{"compound": "Al₄Co₂Ni", "space_group": "R3̄m", "method": "MACE-MPA-0 (machine-learned potential)", "cell volume per atom [Å³/atom]": 12.9}
{"compound": "SSe₂Te₃Zn₆", "space_group": "Pm", "system": "(001) in-plane biaxial strain of +1.5%", "method": "PBEsol", "cell volume per atom [Å³/atom]": 25.0}
{"compound": "MnNa₂Se₄Sn", "space_group": "I4̄", "system": "+2.4% [001] uniaxial strain", "method": "HSE06", "maximum site-projected spin moment [μ_B]": 4.412}
{"compound": "ferroelectric LiTaO3", "space_group": "R3c", "system": "+1.12% shear strain between [0001] and [11-20]", "method": "PBEsol", "elastic strain energy [meV per atom]": 0.391, "σ_shear [GPa]": 1.091}
{"compound": "layered LiNbO₂", "system": "-3% [11̄00] uniaxial strain", "method": "HSE06", "CBM effective mass [mₑ]": 1.31}
{"compound": "AsBiP₄Y₆", "space_group": "C2/m", "system": "+1.6% [001] uniaxial strain", "method": "MACE-MPA-0 (machine-learned potential)", "cell volume per atom [Å³/atom]": 24.7}
{"compound": "AuRbSe", "space_group": "Cmcm", "system": "(001) in-plane biaxial strain of -1%", "method": "PBEsol", "static dielectric constant": 9.1}
{"compound": "MoTi", "space_group": "Pmmn", "method": "WC", "DOS within ~0.2 eV of EF [states/eV per atom]": 0.978}
{"compound": "HfO₄Pt", "space_group": "C2/m", "method": "HSE06+D3", "mass per unit volume [g/cc]": 9.892, "nearest-neighbor distance averaged over all atoms [Å]": 2.038, "cell parameter a [Å]": 8.709, "length of lattice vector b [Å]": 3.187, "c [Å]": 5.416, "angle between the a and c axes of the conventional cell [deg]": 102.3}
{"compound": "C₃H₆N₂S", "space_group": "P2₁/c", "system": "external pressure of 1 GPa", "method": "HSE06+D3(BJ)", "cell volume per atom [Å³/atom]": 8.8, "experimental value": "C3H6N2S (P21/c) at ambient pressure: volume = 9.55 Å³/atom (120 K, diffraction)"}
{"compound": "Mo₂NiPt", "space_group": "Pmm2", "system": "external pressure of 2 GPa", "method": "r2SCAN", "DOS within ~0.2 eV of EF [states/eV per atom]": 0.761, "average Fermi velocity [10⁵ m/s]": 3.490}
{"compound": "C₁₆H₁₁BrO", "space_group": "P1", "method": "r2SCAN+rVV10", "remark": "doubtful: it includes the strain energy of another functional's geometry", "formation energy from the elements [eV atom⁻¹]": -0.08}
{"compound": "Ti6Ga2O", "space_group": "Fm-3m", "method": "SG4", "K0 [GPa]": 147}
{"compound": "Hf2ZrTiO8", "space_group": "P-42m", "method": "LAK", "CBM effective mass [mₑ]": 2.16}
{"compound": "AlAsIn₄N₄", "space_group": "R3m", "method": "PBEsol", "cell volume per atom [Å³/atom]": 16.4}
{"compound": "CoNb₂Sb", "space_group": "P2₁/m", "method": "LDA", "remark": "doubtful: it includes the strain energy of another functional's geometry", "formation energy from the elements [eV atom⁻¹]": -0.14}
{"compound": "C₂PtTb", "space_group": "Amm2", "system": "+2% [100] uniaxial strain", "method": "PBEsol+U", "DOS within ~0.2 eV of EF [states/eV per atom]": 0.303, "average Fermi velocity [10⁵ m/s]": 3.879, "spin polarisation near the Fermi level [%]": 28.82, "maximum site-projected spin moment [μ_B]": 5.944}
{"compound": "BrH phase III", "space_group": "Cmc2₁", "method": "r2SCAN+D3(BJ)", "hole effective mass mh* harmonically averaged over directions [mₑ]": 1.227}
{"compound": "delafossite AgInO₂", "space_group": "R3̄m", "system": "(112̄0) plane strained biaxially by -3%, remaining dimensions unchanged", "method": "r2SCAN", "CBM effective mass [mₑ]": 0.36}
{"compound": "Tl4F3Br", "space_group": "Pmmm", "method": "HSE06", "calculated E_gap [eV]": 2.55}
{"compound": "Hf₃Mn₂Si₄", "space_group": "C2/m", "method": "PET-OMAD-S (machine-learned potential)", "cell volume per atom [Å³/atom]": 14.9}
{"compound": "β-Li₃N", "system": "[112̄0]–[11̄00] shear strain: +4.5%", "method": "BLYP", "hole effective mass mh* harmonically averaged over directions [mₑ]": 0.991, "elastic strain energy [meV per atom]": 1.807, "σ_shear [GPa]": 1.352}
{"compound": "LaLu₂O₇Ta", "space_group": "Cmcm", "system": "(001) in-plane biaxial strain of +1.5%", "method": "PBEsol", "calculated E_gap [eV]": 3.43}
{"compound": "Ba₂MnS₆U", "space_group": "Fm3̄m", "system": "+1.5% [110] uniaxial strain", "method": "r2SCAN+SOC", "net spin moment [μB/atom]": 0.49}